Compound & Symmetry & Method & Atomic volume [Å^3/atom] & experiment \\
\hline
titanium iron germanide (TiFeGe2) & Pbam, no. 55 & r²SCAN & 14.4 & - \\
AgCd2GaSe4 & Cm & r²SCAN+rVV10 & 26.4 & - \\
lithium barium ruthenium oxide (LiBa3Ru2O9) & Cmcm, no. 63 & r²SCAN & 13.7 & LiBa3Ru2O9 (P63/mmc): volume 13.65 Å³/atom (293 K, diffraction) \\
Sn3Be8TaSi4As16 & I-4, no. 82 & r²SCAN & 20.5 & - \\
TlIn7As8F48 & R-3, no. 148 & r²SCAN & 15.1 & - \\
Ti4ZnC3 & P63/mmc & r²SCAN & 12.0 & - \\
intermetallic Lu2NiAg & P4/mmm, no. 123 & r²SCAN & 19.8 & - \\
IrSbS & Pca2_1, no. 29 & r²SCAN+rVV10 & 18.5 & volume 18.23 Å³/atom (diffraction) \\
intermetallic Gd2LuNi9 & R-3m, no. 166 & r²SCAN & 14.0 & - \\
intermetallic Sc5Ag3 & P4/mmm, no. 123 & r²SCAN & 21.2 & - \\
lanthanum tin oxide (La3SnO2) & I4/mmm, no. 139 & r²SCAN & 23.8 & - \\
β-AlGaO3 & - & r²SCAN+rVV10 & 9.9 & - \\
Ge2TeSe & R-3m, no. 166 & r²SCANh & 24.3 & - \\
zirconium tungsten silicide (Zr2W3Si4) & Pnma, no. 62 & r²SCAN & 15.6 & - \\
cesium cadmium telluride (Cs3CdTe3) & C2/m, no. 12 & r²SCAN+rVV10 & 43.9 & - \\
chalcopyrite BeGeAs2 & - & HSE06+D3 & 18.9 & - \\